Simulation summary

## SeO2 (P212121), P substituting for O (1-fold site), 1 in 16
BEEF-vdW results
net spin magnetization integrated over the cell: 1 μB
largest local magnetic moment (spin contribution): 0.385 μB

## scheelite LuO<sub>4</sub>P
SevenNet-0+D3(BJ) (machine-learned potential) results
average volume per atom: 10.3 Å³/atom
measured: LuO4P (I41/amd): volume = 11.44 Å³/atom (298 K, diffraction)

## WN2 (P6422), (11-20) surface, 9.7 Å film
HSE06 results
workfunction: 5.45 eV

## cubic K<sub>2</sub>PRb(110) surface (Fm-3m, No. 225), 11.2 Å film
HSE06 results
calculated lowest direct bandgap: 0.752 eV

## orthorhombic Ru<sub>6</sub>Ti<sub>5</sub>W (Immm, No. 71)
PBEsol results
calculated energy band gap: 0.00 eV

## monoclinic N<sub>3</sub>Ti<sub>2</sub>Zr<sub>2</sub>(001) surface (C2/m, No. 12), 10.2 Å film
PBEsol results
mean density of states in a window of roughly ±0.2 eV centred on E<sub>F</sub>: 0.692 states/eV per atom

## tetragonal Mo<sub>4</sub>RhV<sub>5</sub>(110) surface (P4/mmm, No. 123), 8.6 Å film
PET-OMat-S (machine-learned potential) results
surface energy γ: 2.53 J/m^2

## triclinic HfSe<sub>2</sub>TaTe<sub>2</sub> (P-1, No. 2), neutral tellurium-on-selenium antisite (Te<sub>Se</sub>) (next to 2 Hf and 1 Ta), 24-atom cell
r2SCAN+D3(BJ) results
mean outward displacement of first-shell atoms from the defect site: 0.064 angstrom
largest host-atom relaxation distance: 0.084 angstrom

## orthorhombic AlIr<sub>2</sub>Mg<sub>2</sub>(100) surface (Immm, No. 71), 3.9 Å film
r2SCAN results
mean density of states in a window of roughly ±0.2 eV centred on E<sub>F</sub>: 1.188 states/eV per atom

## orthorhombic Pb<sub>3</sub>S<sub>4</sub>Sn (Amm2, No. 38), neutral tin-on-sulfur antisite (Sn<sub>S</sub>) (next to 5 Pb), 24-atom cell
TASK results
net spin magnetization integrated over the cell: 2 μB
largest local magnetic moment (spin contribution): 0.357 μB

## chalcopyrite AgGaSe<sub>2</sub>, tellurium substitutional on selenium (Te<sub>Se</sub>), 1 in 16
r2SCAN0 results
calculated largest energy gap near the Fermi level: 2.238 eV
calculated energy gap between occupied and unoccupied states: 2.238 eV
measured: undoped AgGaSe2 (I-42d): band gap = 1.83 eV

## monoclinic AgCo<sub>14</sub>Rh (Cm, No. 8)
PBEsol results
average distance from Rh to its 12 nearest neighbors: 2.530 angstrom
average distance from Ag to its 12 nearest neighbors: 2.539 angstrom

## monoclinic CdHgS<sub>3</sub>Zn (C2, No. 5)
PBEsol results
average volume per atom: 20.3 Å³/atom

## tetragonal AlMn (P4/mmm, No. 123), nickel substitutional on manganese (Ni<sub>Mn</sub>), 12.5% Ni
r2SCAN results
mean density of states in a window of roughly ±0.4 eV centred on E<sub>F</sub>: 0.503 states/eV per atom
spin polarisation of the electronic states near the Fermi level: -33.42 %
net spin magnetization integrated over the cell: 17.41 μB
largest local magnetic moment (spin contribution): 2.714 μB

## orthorhombic CaCu<sub>2</sub>Mg<sub>5</sub>(010) surface (Immm, No. 71), 12.3 Å film
r2SCAN results
remark: doubtful
mean density of states in a window of roughly ±0.2 eV centred on E<sub>F</sub>: 0.578 states/eV per atom

## Cu2HgSnTe4 (I-42m), substitutional iridium on the tin site (Ir(Sn)), 1 of 4 replaced
PBEsol results
calculated energy gap between occupied and unoccupied states: 0.000 eV

## Fe3Sn (P63/mmc), (10-10) surface, 13.9 Å film
PBEsol results
magnetic moment: 1.64 μ_B/atom

## triclinic BiO<sub>4</sub>Ta, chromium substitutional on bismuth (Cr<sub>Bi</sub>) (site 1 of 2), 1 in 4
r2SCAN+rVV10 results
substitutional energy: -1.35 eV

## ZnIn2SnSb4 (I-42m), (100) surface, 16.0 Å film
LDA results
CBM depth below vacuum: 4.57 eV

## CoO<sub>2</sub>Pd delafossite, ruthenium substitutional on palladium (Ru<sub>Pd</sub>), 1 in 7
r2SCAN results
substitutional energy: 0.91 eV

## monoclinic CuMgSTe (Cc, No. 9)
TM results
remark: doubtful: it includes the strain energy of another functional's geometry
mixing enthalpy with respect to I-42d Cu<sub>2</sub>STe and I-42d Mg<sub>2</sub>STe: 77.46 meV atom⁻¹

## Zn2CdTe3 (Cmc21), neutral Zn vacancy, 36-atom cell
vdW-DF2 results
calculated largest energy gap near the Fermi level: 0.848 eV
calculated energy gap between occupied and unoccupied states: 0.000 eV

## trigonal CsF<sub>6</sub>KSe (P312, No. 149), neutral selenium interstitial (Se<sub>i</sub>), 27-atom cell, from the pure elements
MACE-MPA-0 (machine-learned potential) results
ΔE<sub>f</sub>: 2.62 eV

## hexagonal Ge<sub>3</sub>Hf<sub>5</sub> (P6<sub>3</sub>/mcm, No. 193)
r2SCAN results
cell parameter a: 7.958 angstrom
cell length c: 5.531 angstrom
measured: a = 7.865 Å (polycrystal, powder X-ray diffraction)

## monoclinic As<sub>3</sub>In<sub>8</sub>P<sub>4</sub>Sb (Cm, No. 8), tin substitutional on indium (Sn<sub>In</sub>) (site 7 of 8), 1 in 16
HSE06 results
calculated energy gap between occupied and unoccupied states: 0.000 eV

## hexagonal Sb<sub>2</sub>Sc<sub>6</sub>W(10-10) surface (P-62m, No. 189), 13.1 Å film
mBEEF results
ionization potential (IP): 3.15 eV

## tetragonal La<sub>2</sub>MgO<sub>6</sub>Si(100) surface (I4/m, No. 87), 5.4 Å film
HSE06 results
calculated lowest direct bandgap: 5.260 eV

## O<sub>2</sub>Ti-II (Pbcn, No. 60), cobalt substitutional on titanium (Co<sub>Ti</sub>), 25% Co
PBEsol+DMFT results
maximum long-time d-shell magnetic moment in the paramagnetic phase: 0.971 μB
maximum short-time (τ = 0) d-shell moment: 1.526 μB

## åkermanite-type CuO<sub>7</sub>Si<sub>2</sub>Sr<sub>2</sub>, nitrogen substitutional on oxygen (N<sub>O</sub>) (site 1 of 3), 7.14% N
PBEsol results
calculated energy gap between occupied and unoccupied states: 0.000 eV

## rhombohedral Al<sub>4</sub>As<sub>5</sub>Ga<sub>3</sub>P<sub>2</sub> (R3m, No. 160), tin substitutional on arsenic (Sn<sub>As</sub>) (site 1 of 5), 1 in 15
PET-OMat-S+D3(BJ) (machine-learned potential) results
substitutional energy: 1.52 eV

## tetragonal BaS<sub>4</sub>Sr<sub>3</sub> (P4/mmm, No. 123)
r2SCAN results
remark: doubtful
electron effective mass m*: 0.44 m0

## CsCl-type RuSi (Pm-3m, No. 221), lead substitutional on silicon (Pb<sub>Si</sub>), 1 in 16
rev-vdW-DF2 results
mean density of states in a window of roughly ±0.4 eV centred on E<sub>F</sub>: 0.210 states/eV per atom